Calculated properties

According to PET-OMat-S (machine-learned potential), PbAs2O6 (space group P-31m) (at 10 GPa) has a volume of 12.3 Å³/atom. According to PET-OMat-S (machine-learned potential), palladium nickel silicide (PdNiSi2) (space group P4mm) has a bulk modulus of 160 GPa. According to PBE+D3(BJ), Hg2AsI (space group R3m) has a volume of 33.8 Å³/atom. According to DFT-PBEsol, yttrium gadolinium copper oxide (YGdCuO4) (space group Cmcm) (on the lattice of LaGdCuO4) has a net magnetic moment of 1.00 μB/atom. At the DFT-PBE level, Mn2Co2N (space group Cmmm) (+1% uniaxial strain along [100]) (remark: doubtful) shows a spin polarisation near the Fermi level of 26.79 %. According to CHGNet 0.3.0 (machine-learned potential), calcium cobalt nickel phosphide (CaCoNiP2) (space group I-4m2) (+1.2% uniaxial strain along [001]) has a volume of 14.1 Å³/atom. According to DFT-PBEsol, titanium molybdenum sulfide (TiMoS5) (space group Pmn21) (at 2 GPa) has a volume of 20.4 Å³/atom. According to DFT-PBEsol, lanthanum cobalt copper antimonide (La2CoCuSb4) (space group P-4m2) (-0.75% biaxial strain in the (001) plane) (remark: doubtful) has a largest spin moment on one atom of 0.767 μB. At the PET-OMAD-S (machine-learned potential) level, ordered In0.75Ga0.125Al0.125P (space group Pm) shows a volume of 24.1 Å³/atom. According to revPBE, Pb2HfTaO6 (space group P4/mmm) has a volume of 14.3 Å³/atom. According to vdW-DF-cx, ordered In0.5Ga0.5AlS3 (space group Cm) (remark: doubtful: it includes the strain energy of another functional's geometry) has a formation energy of -0.95 eV/atom. At the DFT-r2SCAN level, ordered Hf0.25Zr0.25Ti0.5Si2 (space group Amm2) (+2% biaxial strain in the (001) plane) shows a volume of 15.7 Å³/atom. According to DFT-PBE, CaIrO3 (space group Cmcm) (at 4 GPa) has a longest distance from O to its first shell of neighbours of 2.051 Å and a change in volume of -2.399 %. According to DFT-PBE, In6PNAs4 (space group Pmm2) (-2.4% biaxial strain in the (001) plane) has a volume of 26.1 Å³/atom. In the lab, HfZrSi2O8 (alloy, I41/amd) shows a highest zone-centre phonon of 1014 cm⁻¹ (Raman spectroscopy). At the PET-OMAD-S (machine-learned potential) level, HfZrSi2O8 (space group C222) (remark: without LO-TO splitting) shows a highest zone-center phonon frequency of 887 cm-1. At the DFT-PBE level, lead hafnium tin oxide (Pb2HfSnO6) (space group P4/mmm) shows a formation energy of -1.97 eV/atom. At the PET-OMat-S (machine-learned potential) level, antiferrodistortive SrTiO3 (-3.6% biaxial strain in the (001) plane, other dimensions held) shows an energy relative to the unstrained cell of 40.95 meV/atom and a mean in-plane stress, positive in tension of -16.17 GPa. According to PET-OMat-S (machine-learned potential), cobalt nickel silicide (Co3Ni2Si10) (space group R-3m) (-2% uniaxial strain along [1-100]) has a volume of 12.9 Å³/atom. According to WC, cubic perovskite RbMnF3 (space group Pm-3m) (on the lattice of KMnF3) has a largest spin moment on one atom of 4.264 μB. In the lab, VN (Fm-3m) shows a volume of 8.82 Å³/atom (293 K, diffraction). According to GFN1-xTB (tight binding), vanadium nitride (VN) (space group P63/mmc) has a volume of 7.7 Å³/atom. Measurements on CoMnSb (F-43m) find a saturation moment per atom of 1.33 μB (C1b). According to DFT (LDA), half-Heusler CoMnSb (space group F-43m) has a net magnetic moment of 1.00 μB/atom. At the DFT-PBEsol level, proustite Ag3AsS3 (-1.5% uniaxial strain along [0001]) shows a hole mass (harmonic mean over directions) of 0.475 m_e, an energy relative to the unstrained cell of 0.182 meV/atom and a uniaxial stress, positive in tension of -0.179 GPa. According to DFT-PBE, the Co-Cu compound Co7Cu3 (space group P3m1) has a density of states within about 0.2 eV of the Fermi level of 0.791 states/eV per atom, a spin polarisation near the Fermi level of -59.14 % and a largest spin moment on one atom of 1.661 μB. At the PBE+U level, Ba6Y2Co4O15 (space group C2) shows a net magnetic moment of 0.00 μB/atom. At the optB86b-vdW level, zirconium titanium nitride (ZrTi2N3) (space group I4/mmm) shows a density of states within about 0.2 eV of the Fermi level of 0.393 states/eV per atom. At the DFT-r2SCAN level, Ti2NbCo8Cu (space group Pmm2) (+1% biaxial strain in the (001) plane) shows a volume of 11.9 Å³/atom. At the DFT-PBEsol level, VSi (space group Cmmm) shows a volume of 12.6 Å³/atom. At the DFT-PBE level, manganese telluride (MnTe) (space group P63/mmc) (+3.6% biaxial strain in the (0001) plane) (remark: doubtful) shows a density of states within about 0.2 eV of the Fermi level of 0.368 states/eV per atom. According to DFT (LDA), tungsten tin sulfide (W2SnS6) (space group P3m1) (+6.75% shear strain between [1-100] and [11-20]) has a computed band gap of 0.00 eV. When PbTe0.5Se0.5 (alloy, Fm-3m) is measured, the band gap is 0.3 eV (300 K, optical gap). According to DFT-HSE06, ordered PbTe0.5Se0.5 (space group Pmc21) (remark: doubtful: differences from other cells or methods may come from unequal k-meshes, smearings or other settings) has a computed band gap of 0.71 eV. According to PET-MAD-S 1.6 (machine-learned potential), ordered Ga0.8Al0.2P (space group I-4m2) has an elastic constant C44 of 63.49 GPa, a Poisson's ratio (Hill average) of 0.242, a Vickers hardness (empirical estimate) of 7.393 GPa, a longitudinal speed of sound in a polycrystal of 6.177 km/s, a transverse speed of sound in a polycrystal of 3.603 km/s and an elastic Debye temperature of 436.3 K. According to DFT-PBEsol, titanium chromium nitride (Ti2CrN3) (space group C2/m) (+1.5% shear strain between [010] and [001]) has a mean distance to the nearest neighbour of 2.052 Å, a shortest distance from Ti to its first shell of neighbours of 2.047 Å and a longest distance from Ti to its first shell of neighbours of 2.114 Å.